[r2SCAN meta-GGA] tantalum monoarsenide (TaAs) [F-43m]: average volume per atom = 24.0 Å3/atom
[MACE-MPA-0 (machine-learned potential)] Al2Mo3TiC2 [P3m1], +1% strain applied along the [0001] axis: average volume per atom = 13.4 Å3/atom
[GGA-PBEsol] TiIn2MgS6 [R3]: average volume per atom = 20.3 Å3/atom
[PBE+D3(BJ)] Pb9TiO11 [P4]: average volume per atom = 18.4 Å3/atom
[GGA-PBE] ordered Sn0.25Ge0.75O2 [C2]: average volume per atom = 16.6 Å3/atom
[PET-OMAD-S (machine-learned potential)] wurtzite cadmium(II) telluride [P63mc]: average volume per atom = 34.3 Å3/atom [lab value: CdTe (F-43m): volume 34.01 Å³/atom (diffraction)]
[PET-OMAD-S (machine-learned potential)] HfTiN2 [Pmmn], -0.75% biaxial strain in the (001) plane: average volume per atom = 10.3 Å3/atom
[PBEsol+D3(BJ)] AlN [Fm-3m]: average volume per atom = 8.2 Å3/atom [lab value: AlN (P63mc): volume 10.43 Å³/atom (diffraction)]
[PET-MAD-S 1.6+D3(BJ) (machine-learned potential)] InGaSb2 [P3m1], +1% uniaxial strain along [1-100]: average volume per atom = 31.6 Å3/atom
[DFT-LDA] ReWO6 [Pmma]: average volume per atom = 11.7 Å3/atom
[DFT-LDA] Al2Ga2InP5 [Imm2], (010) biaxial strain, ε = -2.4%: average volume per atom = 20.2 Å3/atom
[PET-MAD-S 1.6 (machine-learned potential)] Zr3Mo2N5 [R-3m], at 2 GPa: average volume per atom = 11.2 Å3/atom
[GFN1-xTB (tight binding)] ordered W0.5Mo0.5S3 [Amm2], (001) biaxial strain, ε = +1.5% (remark: doubtful: it relaxed to a cell whose proportions differ from the given one's by over 8%): average volume per atom = 21.9 Å3/atom
[MACE-MPA-0 (machine-learned potential)] NbTaO5 [Pm], +2% strain applied along the [001] axis: average volume per atom = 14.4 Å3/atom
[r2SCAN meta-GGA] SnInAg7Au [Pm], +0.8% strain applied along the [001] axis: average volume per atom = 18.9 Å3/atom
[GGA-PBEsol] MoWO5 [Amm2]: average volume per atom = 13.1 Å3/atom